Computed values

Formula & Space group & System & Method & Result & experimental value \\
\hline
Zr3Si & P42/n, No. 86 & - & DFT-LDA & calculated band gap 0.00 eV & band gap = 0 eV (Ti3P type, a metal, no gap) \\
Li8GeO6 & P63cm, No. 185 & uniaxial strain ∥ [1-100]: +0.5% & DFT (PBEsol) & lattice constant a 5.500 Å; unit cell dimension c 10.69 Å; crystallographic density Dx 2.666 g/cm^3; average nearest-neighbor distance 1.882 Å; minimum first-shell distance around Ge 1.760 Å; maximum distance from Ge to its first-shell neighbors 1.804 Å & unstrained Li8GeO6 (P63cm): a = 5.501, c = 10.722 Å (diffraction) \\
CaCu5-type lanthanum pentanickel & - & +3% (11-20) biaxial strain & DFT (PBEsol) & net spin moment 0.22 μ_B/atom & - \\
LaBiAl2O6 & P42/mcm, No. 132 & -3% (001) biaxial strain & PET-OMat-S (machine-learned potential) & strain energy Es 20.48 meV per atom; half-trace of the in-plane stress tensor (compression negative) -10.44 GPa & - \\
FeGeSi & Fmmm, No. 69 & +1.5% (001) biaxial strain & DFT (PBEsol) & density of electronic states g(E) within roughly 0.4 eV on either side of the Fermi level 0.485 states/eV per atom; highest spin magnetic moment among all atomic sites 1.130 μB; strain energy Es 6.490 meV per atom; half-trace of the in-plane stress tensor (compression negative) 5.297 GPa & - \\
BaNiSnTe4 & I-4, No. 82 & - & DFT (PBE) & lattice constant a 9.099 Å; unit cell dimension c 5.443 Å; crystallographic density Dx 6.082 g/cm^3; average nearest-neighbor distance 2.757 Å; minimum first-shell distance around Ni 2.568 Å; maximum distance from Ni to its first-shell neighbors 2.721 Å & - \\
MgSn5O6 & P4mm, No. 99 & +1.2% (001) biaxial strain & PBE+D3(BJ) & mh* (harmonic average over directions) 1.642 m_e; strain energy Es 2.380 meV per atom; half-trace of the in-plane stress tensor (compression negative) 1.926 GPa & - \\
ordered Cd0.4Zn0.6Se0.8Te0.2 & Imm2, No. 44 & -3% (001) biaxial strain & revPBE & mh* (harmonic average over directions) 0.569 m_e; strain energy Es 8.546 meV per atom; half-trace of the in-plane stress tensor (compression negative) -1.666 GPa & - \\